According to GGA-PBEsol, rhombohedral GaBNSb (R3m) (under an applied pressure of 9 GPa) has a volume change of -6.867 %.

At the SevenNet-0 (machine-learned potential) level, half-Heusler SnAuEr shows a ΔEf of -0.9 eV/atom.

At the GGA-PBE level, Zn3GaAlO6 (R3m) shows a harmonic mean of the directional hole effective masses of 1.154 m0.

At the revPBE level, body-centered cubic elemental tantalum shows an average DOS within approximately ±0.2 eV of the Fermi level of 1.335 states/eV per atom, a ⟨vF⟩ of 5.929 10⁵ m/s, a direction-averaged ωp of 8.739 eV and a direction-averaged ρλ of 4.298 10⁻¹⁶ Ω m². Experiment gives Ta (Im-3m) a plasma energy of 6.2 eV.

At the PET-MAD-S 1.6 (machine-learned potential) level, Mg3ZnO4 (Pm-3m) shows a structural energy difference relative to the P3m1 form of -77.41 meV/atom.

According to r²SCAN, orthorhombic Hf2FeKO6 (Amm2) (remark: not the ground state) has a V/N of 14 Å3/atom.

At the DFT-LDA level, cubic HgNa3 (Fm-3m) (under an applied pressure of 3 GPa) shows an average DOS within approximately ±0.2 eV of the Fermi level of 0.388 states/eV per atom and a ⟨vF⟩ of 8.429 10⁵ m/s.

According to PBE0@PBE, monoclinic GaInS3 (C2/m) (biaxially strained by +2% in the (100) plane, cell otherwise fixed) has a computed lowest direct bandgap of 1.993 eV. In the lab, unstrained GaInS3 (P61) shows a band gap of 2.73 eV (imaging spectroscopic ellipsometry).